Calculated properties

[mBJ] AgSbO3 (space group P4/mbm): computed band gap = 0.00 eV; vs experimental value: AgSbO3 (phase not stated): band gap = 2.4 eV
[PBE+D3(BJ)] SiO₂, (0001)-oriented slab, about 7 Å thick: E_vac − E_CBM = 4.81 eV
[DFT (LDA)] MoCaS₂Cl (space group I4̄m2, tetragonal), (100) surface, 7.6 Å film: avg. NN distance rNN = 2.406 Å, height difference between the highest and lowest nuclei in the film = 7.584 Å, smallest interatomic separation = 2.276 Å
[DFT-PBEsol] BaMg2Pb2 (space group P4/nmm), (100) surface, 9.9 Å film: avg. NN distance rNN = 3.047 Å, height difference between the highest and lowest nuclei in the film = 7.906 Å, smallest interatomic separation = 2.820 Å
[LDA (VWN)] Janus PtSSe (remark: doubtful): electronic density of states near the Fermi level (within about 0.2 eV) = 0.172 states/eV per atom
[DFT-r2SCAN] MoAs (space group P6₃/mmc, hexagonal), neutral As-site vacancy, 32-atom cell: mean outward relaxation of the nearest neighbours around the defect = 0.039 Å, max. displacement of host atoms = 0.109 Å
[MACE-MPA-0+D3(BJ) (machine-learned potential)] Sc₉GaY₂N₁₂ (space group C2/m, monoclinic): bulk modulus B = 191 GPa
[revPBE] Pb₂STe (space group R3̄m, rhombohedral), P-on-S substitution, 1 in 7: computed widest band gap in the vicinity of the Fermi level = 0.433 eV, computed E_LUMO − E_HOMO = 0.000 eV
[DFT-PBE] TaMoS2Te2 (space group P-6m2), W substituting for Mo, 1 in 4: electronic density of states near the Fermi level (within about 0.4 eV) = 0.544 states/eV per atom
[DFT-PBEsol] In2Ga2As3N (space group Fmm2): ρ_calc = 5.818 g/cm3, avg. NN distance rNN = 2.228 Å, cell parameter a = 7.861 Å, lattice parameter b = 7.955 Å, c lattice constant = 11.10 Å, mean bond length at the N site for 4-fold coordination = 2.099 Å
[TPSS] BiSbSe₂Te (space group R3m, rhombohedral), two-dimensional (2D) nanosheet, 1 layer (remark: doubtful: it includes the strain energy of another functional's geometry): ΔEf = -0.26 eV/atom
[SevenNet-l3i5 (machine-learned potential)] AlSb (space group F-43m): cell volume per atom = 30.3 A^3/atom; vs experimental value: volume = 28.86 Å³/atom (diffraction)
[PBE0@PBE] vacancy-ordered double perovskite PtCs₂Br₆, (110) surface, 3.8 Å film: computed minimum vertical band gap = 3.741 eV; vs experimental value: bulk PtCs2Br6 (Fm-3m): optical gap = 1.88 eV (powder)
[DFT (LDA)] Ga₂InAlAs₄ (space group P4̄2m, tetragonal): ω_max(Γ) of the simulation cell = 355.0 cm⁻¹, excess enthalpy over a mechanical mixture of P4̄3m InGa₃As₄ and P4̄3m Al₃InAs₄ = 2.403 meV/atom
[MACE-MPA-0 (machine-learned potential)] ScIn2Al3N6 (space group P3m1): C11 = 241.4 GPa, C12 = 112.3 GPa, C13 = 99.05 GPa, C33 = 267.9 GPa, C44 = -81.68 GPa, ω_max(Γ) of the simulation cell = 749.7 cm⁻¹
[SCAN] TaSiC2 (space group P3m1), In substituting for Ta, 1 in 9 (remark: doubtful: it includes the strain energy of another functional's geometry): substitution energy = 1.14 eV
[PBE0@PBE] hexagonal ZnSe, (112̄0) surface, 4.0 Å film: computed minimum vertical band gap = 4.494 eV; vs experimental value: bulk ZnSe (wurtzite, P63mc): band gap = 2.8 eV (0 K, direct)
[DFT (LDA)] PtCdF₆ (space group R3̄, rhombohedral), neutral native Pt interstitial, 32-atom cell, from the pure elements (remark: doubtful: it includes the strain energy of another functional's geometry): energy of formation = 2.60 eV
[SevenNet-0+D3(BJ) (machine-learned potential)] Bi4S3Se3 (space group C2/m) (remark: without LO-TO splitting): highest-frequency Γ mode without LO–TO splitting = 225 cm⁻¹
[DFT-PBE] Hf₂CN (space group Pmmn, orthorhombic), (010) surface, 9.2 Å film: workfunction = 2.74 eV
[DFT-PBE] AlInPSb (space group P3m1, trigonal): ΔEf = -0.15 eV/atom
[DFT (LDA)] Ni₂MgO₄ (space group I4₁/a, tetragonal) (remark: doubtful): computed band gap = 0.00 eV
[PET-OMAD-S (machine-learned potential)] GaSb (space group I4̄m2, tetragonal): ΔEf = 0.02 eV/atom; vs experimental value: GaSb (F-43m): formation enthalpy = -41.8 kJ/mol (298 K)
[DFT-r2SCAN] CdCs₄AsP (space group R3m, rhombohedral), (112̄0) surface, 6.2 Å film: E_vac − E_CBM = 0.94 eV